Q: What does SevenNet-0 (machine-learned potential) give for AlCu₄Co₃ (P3m1)?
A: The K_0 is 155 GPa.

Task: estimate the PBEsol result for B₃NPAs (P3m1).
Answer: K_0 182 GPa

Task: estimate the r²SCAN result for rock-salt GeSe (Fm-3m).
Answer: K_0 63 GPa
As measured, GeSe (Pnma) has a bulk modulus of 37.9 GPa.

Q: What does MACE-MPA-0 (machine-learned potential) give for La2ScGaO6 (P21/c)?
A: The K_0 is 159 GPa.

Task: estimate the PBEsol result for cubic perovskite strontium titanate.
Answer: K_0 192 GPa
As measured, it has a bulk modulus of 174.1 GPa (perovskite, cubic, 298 K, adiabatic, from single-crystal elastic constants, ultrasonic pulse).

Task: estimate the PBE result for BiYO₄ (I4₁/amd).
Answer: K_0 107 GPa

Q: What does PET-OMat-S+D3(BJ) (machine-learned potential) give for HgCd₂Se₃ (P3m1)?
A: The K_0 is 49 GPa.

Q: What does PBE+D3(BJ) give for ReMo₃S₈ (P6̄m2)?
A: The K_0 is 56 GPa.

Task: estimate the r²SCAN+rVV10 result for orthorhombic germanium monosulfide (Pnma).
Answer: K_0 30 GPa
Experiment gives it a bulk modulus of 40.7 GPa (alpha-SnS type).

Q: What does PET-OMat-S (machine-learned potential) give for NbCoAl2 (I-4m2)?
A: The K_0 is 144 GPa.

Task: estimate the PET-MAD-S 1.6 (machine-learned potential) result for InB₂Sb₃ (Imm2).
Answer: K_0 74 GPa

Q: What does PET-OMat-S (machine-learned potential) give for VTiCa₂O₆ (P4/mmm)?
A: The K_0 is 174 GPa.

Q: What does BLYP give for AuOH (Fddd)?
A: The K_0 is 98 GPa.

Task: estimate the PET-MAD-S 1.6 (machine-learned potential) result for NaMoSe3 (Pm-3m).
Answer: K_0 68 GPa

Task: estimate the PBEsol result for GeHfO₄ (P4̄2₁m).
Answer: K_0 223 GPa
As measured, GeHfO4 (I41/a) has a bulk modulus of 242 GPa (high-pressure angle-dispersive powder X-ray diffraction).

Task: estimate the PET-OMat-S (machine-learned potential) result for MnCoNi2 (Pmmm).
Answer: K_0 157 GPa

Task: estimate the PET-OMat-S (machine-learned potential) result for Sn₆In₂CoAu (C2).
Answer: K_0 51 GPa

Q: What does PET-OMat-S (machine-learned potential) give for Ba₂FeTaO₆ (barium iron tantalate) (P4/mmm)?
A: The K_0 is 142 GPa.

Q: What does MACE-MPA-0 (machine-learned potential) give for CsSe2O6 (Fd-3m)?
A: The K_0 is 100 GPa.

Task: estimate the PET-OMat-S (machine-learned potential) result for Ge₅C₃ (P4̄3m).
Answer: K_0 125 GPa

Q: What does EAM (force field) give for Pd2Pt3Ni3 (Pmmm)?
A: The K_0 is 219 GPa.

Q: What does PBE give for TaLi₂SbO₆ (R3̄)?
A: The K_0 is 150 GPa.

Q: What does SevenNet-l3i5 (machine-learned potential) give for AlAsO4 (P3221)?
A: The K_0 is 31 GPa.
In the lab, AlAsO4 (P3221) shows a bulk modulus of 36 GPa (low-quartz type, single crystal, single-crystal X-ray diffraction in diamond-anvil cell).

Task: estimate the PBEsol result for SrBiO2Br (Cmcm).
Answer: K_0 43 GPa